Simulation summary

With r2SCAN, we obtain for Hf$_{3}$MoRu$_{2}$ (space group P4/mmm) a lowest optical phonon at the zone centre (negative if imaginary) of 75.88 cm⁻¹. With PET-OMAD-S (machine-learned potential), we obtain for AsN$_{2}$NbTa$_{2}$ (space group Amm2) an energy of formation of -0.90 eV/atom. With PBEsol, we obtain for D1a Ni$_{4}$W a density of states within about 0.2 eV of the Fermi level of 0.927 states/eV per atom. Calculations on Ge$_{2}$LaPdSi (space group I4mm) ((100) plane strained biaxially by -1%) with HISS yield a calculated band gap of 0.00 eV. Calculations on AlSb$_{3}$W$_{2}$ (space group P$\bar{4}$m2) with PBEsol yield a volume of 19.3 Å³/atom. With PBEsol, we obtain for Rh2In3 (space group P-3m1) (-0.8% uniaxial strain along [0001]) a density of states within about 0.2 eV of the Fermi level of 0.648 states/eV per atom, an energy relative to the unstrained cell of 0.749 meV/atom and a uniaxial stress, positive in tension of -1.686 GPa. Calculations on Ir4Tl4AlB (space group C2/m) with LDA yield a density of states within about 0.2 eV of the Fermi level of 0.360 states/eV per atom. Calculations on Al$_{2}$NP (space group Pmc2$_{1}$) (at p = 4 GPa) with PBEsol yield a lowest optical phonon at the zone centre (negative if imaginary) of 123.3 cm⁻¹, a mean lattice thermal conductivity at 300 K of 51.91 W/(m K) and a mean lattice thermal conductivity at 300 K with a single isotope of each element of 51.92 W/(m K). Calculations on InS$_{2}$Sc (space group P6$_{3}$/mmc) ((0001) plane strained biaxially by -1.5%) with PBEsol+D3(BJ)-ATM (remark: without LO-TO splitting) yield a top optical phonon of 383 cm-1. Calculations on LiNbO$_{3}$ (lithium niobate) (space group P$\bar{1}$) with r2SCAN yield a highest zone-centre vibration of the computed cell of 785.9 cm⁻¹. Calculations on Nb$_{3}$Rh (space group Fm$\bar{3}$m) with HSE06 yield a volume of 16.5 Å³/atom. In experiments on Nb3Rh (Pm-3n), the volume is 16.73 Å³/atom (diffraction). With r²SCAN+D3(BJ), we obtain for 1T-HfS2 (space group P-3m1) a lowest optical phonon at the zone centre (negative if imaginary) of 159.4 cm⁻¹, a mean lattice thermal conductivity at 300 K of 14.34 W/(m K), a lattice thermal conductivity across the c axis at 300 K of 20.08 W/(m K), a lattice thermal conductivity along the c axis at 300 K of 2.867 W/(m K) and a mean lattice thermal conductivity at 300 K with a single isotope of each element of 14.45 W/(m K). Calculations on GaIn$_{3}$Pd$_{6}$Ti$_{2}$ (space group Cmmm) with PBEsol yield a lowest optical phonon at the zone centre (negative if imaginary) of 34.38 cm⁻¹. Calculations on BInNbTi$_{2}$ (space group P4/mmm) with TM yield a calculated band gap of 0.00 eV. With WC, we obtain for V$_{2}$AlC (vanadium aluminum carbide) (space group R$\bar{3}$m) a density of states within about 0.2 eV of the Fermi level of 0.844 states/eV per atom and a mean Fermi velocity of 2.432 10⁵ m/s. Calculations on Al5As2Sb3 (space group R3m) (on the lattice of Ga5As2Sb3) with LDA yield a calculated band gap of 0.57 eV. Calculations on LiPtVZn (space group F$\bar{4}$3m) (in the LiNbPtZn lattice) with MVS (remark: doubtful: the gap is so narrow that the bands may be crossed or inverted) yield a calculated band gap of 0.13 eV. With RPA@r²SCAN, we obtain for ZrTiF4 (space group Pm) an energy of mixing from TiF2 and ZrF2 in the R3m structure of 5.679 meV/atom. Calculations on GeP$_{2}$Sr (space group I$\bar{4}$2d) with vdW-DF-C09 yield a mean electron mass of 0.38 m_e. Calculations on Be$_{2}$Se$_{4}$TeZn$_{3}$ (space group R3m) with PET-MAD-S 1.6 (machine-learned potential) yield a bulk modulus of 61 GPa. With HSE03, we obtain for Al$_{3}$GaGd (space group I4mm) (remark: without LO-TO splitting) a top optical phonon of 369 cm-1. Calculations on kesterite Ag$_{2}$GeSe$_{4}$Zn with N12-SX yield a calculated band gap of 1.21 eV. Calculations on As$_{3}$BrZn$_{2}$ (space group C2/c) with HSE06 yield a calculated band gap of 2.00 eV. Calculations on rock salt hafnium nitride (space group Fm$\bar{3}$m) ([111] axis strained uniaxially by -1.2%) with HSE06 yield a density of states within about 0.2 eV of the Fermi level of 0.262 states/eV per atom, a mean Fermi velocity of 12.39 10⁵ m/s, an energy relative to the unstrained cell of 1.535 meV/atom and a uniaxial stress, positive in tension of -3.856 GPa.